DFT results

| formula | symmetry | system | method | remark | theoretical bandgap [eV] | experimental value |
|---|---|---|---|---|---|---|
| SbInSeTe$_2$ | - | 2D sheet, constrained to the SbBiSeTe$_2$ lattice | HSEsol | - | 1.05 | - |
| SnSb$_2$Te$_4$ | R$\bar{3}$m | uniaxial strain ∥ [11$\bar{2}$0]: -2.4% | rev-vdW-DF2 | doubtful: the gap is so narrow that the bands may be crossed or inverted | 0.06 | - |
| Zn$_5$S$_2$Se$_2$Te | I$\bar{4}$m2 | uniaxial strain ∥ [001]: +3% | PBEsol0 | - | 2.53 | - |
| PbCl$_2$ | - | 2D sheet, uniaxial strain of +1% parallel to the shortest primitive vector, no Poisson relaxation | DFT (PBE) | - | 2.98 | - |
| brucite (MgH$_2$O$_2$) | - | shear strain of +4.5% between the [0001] and [1$\bar{1}$00] directions | GW (G₀W₀@PBE) | - | 7.41 | - |
| ordered Sc$_{0.8}$Al$_{0.2}$N | I4/mmm | under 7.5 GPa pressure | HSE06 hybrid DFT | - | 1.00 | - |
| Sc$_2$GaAlO$_6$ | P$\bar{6}$m2 | (0001)-plane biaxial strain: -3% | GW (G₀W₀@PBE) | - | 5.59 | - |
| TiOSe | F$\bar{4}$3m | constrained to the ZrOSe lattice | rSCAN | - | 0.32 | - |
| CoSi | P6$_3$/mmc | - | rSCAN | - | 0.00 | - |
| TlSbPBr | R3m | (0001)-plane biaxial strain: +1.6% | DFT (PBE) | - | 0.00 | - |
| HfMoN$_2$ | P4/mmm | constrained to the TiMoN$_2$ lattice | HSE06 hybrid DFT | - | 0.00 | - |
| α′-Ag$_3$In | Pm$\bar{3}$m | (111)-plane biaxial strain: +1.6%, cell clamped out of plane | DFT (PBE) | - | 0.00 | - |
| TaW₂ReS₈ | #10 | - | r2SCAN+rVV10 | - | 0.00 | - |
| Pb$_2$MnHgO$_4$ | P4/mmm | under 7.5 GPa pressure | DFT (PBE) | doubtful: the gap is so narrow that the bands may be crossed or inverted | 0.08 | - |
| LiBiTeO$_6$ | Imma | (001)-plane biaxial strain: +1.5% | HSE06 hybrid DFT | - | 1.43 | - |
| Ba2HgZnO4 | P4/mmm | -1% biaxial strain in the (001) plane | HSEsol | - | 0.51 | - |
| AuGa$_8$Sb | C222 | - | DFT (PBE) | - | 0.00 | - |
| α-cristobalite GeO$_2$ | P4$_1$2$_1$2 | - | SCAN | - | 3.52 | GeO2 (rutile, P42/mnm): band gap 4.6 eV |
| FePS$_3$ | C2/m | (001)-plane biaxial strain: -2.4% | r2SCAN meta-GGA | not the ground state | 0.83 | - |
| K4SbNbO6 | P3 | - | HSEsol | - | 3.87 | - |
| Mn5Si3-type Y$_5$Si$_3$ | - | - | r2SCAN meta-GGA | - | 0.00 | band gap 0 eV (a metal, no gap) |
| NaIn5S8 | F-43m | - | DFT (PBE) | - | 0.47 | NaIn5S8 (alloy, Fd-3m): band gap 2.4 eV (optical gap) |
| HfZrVRe$_3$ | P6$_3$mc | (0001)-plane biaxial strain: +1.5% | DFT (PBE) | - | 0.00 | - |
| ordered Ge$_{0.5}$Si$_{0.5}$O$_2$ | Cmmm | - | DFT-LDA | - | 3.41 | - |
| LaYO$_3$ | P$\bar{3}$m1 | - | r2SCAN meta-GGA | - | 4.48 | - |
| 8H-ZnS | - | - | HSE06@PBE | - | 3.42 | band gap 3.83 eV (8H) |
| Ga$_3$AlB$_2$N$_6$ | Cm | - | DFT (PBEsol) | - | 2.76 | - |
| YAlN2 | P4/mmm | - | PBEsol0 | - | 2.21 | - |
| Ba$_3$ZrSn$_2$O$_9$ | P$\bar{3}$m1 | - | DFT (PBEsol) | - | 2.36 | - |
| Fe$_6$AlBiN$_2$ | Fm$\bar{3}$m | - | HSE06 hybrid DFT | - | 0.00 | - |
| MgZnSSe | R3m | constrained to the MgCdSSe lattice | DFT-LDA | - | 0.54 | - |
| ordered Sn$_{0.5}$Si$_{0.5}$O$_2$ | F$\bar{4}$3m | - | PBE0@PBE | - | 5.46 | - |